DFT results

Within r2SCAN, the (10-17) BaCdInBi$_2$ surface (R-3m) is found to have an electron work function of 3.73 eV.
Within r2SCAN, CrZr$_4$O$_8$ (P2$_1$2$_1$2) is found to have a maximum magnetic moment on an individual atom of 2.68 μB, a J$_s$ of 0.00 T, a Fermi-level spin polarization magnitude of 0.00 % and an energy gain of the FM state over the most stable alternative spin configuration of -563.7 meV per magnetic atom.
BaCo$_2$NbN$_3$ (Cc) was studied in r2SCAN, where its V/N equals 14.6 A^3/atom.
Within r2SCAN, CaLaAlHfO6 (P21) is found to have a net magnetic moment μ of 0.00 μB/atom.
Tb$_2$MgS$_4$ (Cmc2$_1$) was studied in r2SCAN, where its formation energy equals -2.18 eV/atom.
Within r2SCAN, FeInReO$_6$ (P-42$_1$m) is found to have a bulk modulus K of 198 GPa.
Within r2SCAN, Na2NiTi6N9 (C2/m) is found to have a rigidity modulus of 86 GPa and an elastic modulus of 223 GPa.
Within r2SCAN, CaNiSnN2 (P21/m) is found to have a density of 5.18 g/cm3, an E$_{hull}$ (compound itself excluded from the hull) of 93 meV per atom, an E$_{coh}$ per atom of 4.34 eV/atom and a density of states at the Fermi level of 0.30 per eV per atom.
Within r2SCAN+rVV10, AuGe$_2$SiAs$_3$ (R3m) is found to have a net magnetic moment μ of 0.00 μB/atom.
Within r2SCAN, VPdAs (P-62m) is found to have a maximum magnetic moment on an individual atom of 2.21 μB, a J$_s$ of 0.00 T, a Fermi-level spin polarization magnitude of 0.00 % and an energy gain of the FM state over the most stable alternative spin configuration of -65 meV per magnetic atom.
Within r2SCAN, Sr$_5$V$_6$O$_{18}$ (Pc) is found to have a V/N of 14.3 A^3/atom.
Mn5PtAs2 (P-4m2) was studied in r2SCAN+rVV10, where its energy gain of noncollinear order over the lowest collinear state equals 0.0 meV per magnetic atom, its energy lowering due to spin noncollinearity with the structure frozen equals 0.0 meV per magnetic atom, its stabilisation energy of non-coplanar magnetic order with respect to the lowest-energy planar or collinear order equals 0.0 meV per magnetic atom, its energy gain of the lowest magnetic state found (collinear or noncollinear) over the trial's own order equals 0.0 meV per magnetic atom, its resultant moment per magnetic site with spin orientations relaxed equals 0.00 μB and its magnetisation with non-collinear order allowed equals 0.00 T.
CuGa$_2$RhS$_5$ (Cm) was studied in r2SCAN+rVV10, where its formation energy equals -0.72 eV/atom.
NiPt (Pm-3m) was studied in PBEsol, where its formation energy equals 0.00 eV/atom. Experimentally, NiPt (P4/mmm) has a formation enthalpy of -19 kJ/mol, or -0.096 eV/atom (298 K, calorimetry).
BaCoGaN$_2$ (P-1) was studied in r2SCAN, where its V/N equals 17.5 A^3/atom.
Within r2SCAN+rVV10, Fe$_2$AlSb (P-3m1) is found to have a formation energy of -0.14 eV/atom.
Within r2SCAN, Ca4Cu3S5 (P63/mmc) is found to have a density of 3.56 g/cm3, an E$_{hull}$ (compound itself excluded from the hull) of 92 meV per atom, an E$_{coh}$ per atom of 4.50 eV/atom and a density of states at the Fermi level of 0.12 per eV per atom.
Within r2SCAN+rVV10, Mg$_2$CoSe$_3$ (Pmm2) is found to have a maximum magnetic moment on an individual atom of 2.21 μB, a J$_s$ of 0.00 T, a Fermi-level spin polarization magnitude of 0.00 % and an energy gain of the FM state over the most stable alternative spin configuration of -182 meV per magnetic atom.
Zr$_2$As$_2$Te (P-3m1) was studied in r2SCAN+rVV10, where its density equals 6.52 g/cm3, its E$_{hull}$ (compound itself excluded from the hull) equals 36 meV per atom, its E$_{coh}$ per atom equals 5.25 eV/atom and its density of states at the Fermi level equals 0.35 per eV per atom.
Ni2TeS (P4/nmm) was studied in r2SCAN+rVV10, where its density equals 6.30 g/cm3, its E$_{hull}$ (compound itself excluded from the hull) equals 109 meV per atom, its E$_{coh}$ per atom equals 4.11 eV/atom and its density of states at the Fermi level equals 0.49 per eV per atom.
Within r2SCAN, Y4MnN5 (P3m1) is found to have a density of 5.73 g/cm3, an E$_{hull}$ (compound itself excluded from the hull) of 24 meV per atom, an E$_{coh}$ per atom of 6.03 eV/atom and a density of states at the Fermi level of 0.05 per eV per atom.
ZnMn$_2$SiS$_5$ (Cmm2) was studied in r2SCAN+rVV10, where its formation energy equals -0.95 eV/atom.
BaHfSe$_3$ (Pnma) was studied in r2SCANh, where its computed minimum direct energy gap equals 1.24 eV, its computed band gap including spin-orbit coupling equals 1.17 eV, its density equals 6.66 g/cm3 and its E$_{hull}$ (compound itself excluded from the hull) equals -21 meV per atom.
MgSiCO5 (Pmmn) was studied in r2SCAN+rVV10, where its V/N equals 13.1 A^3/atom.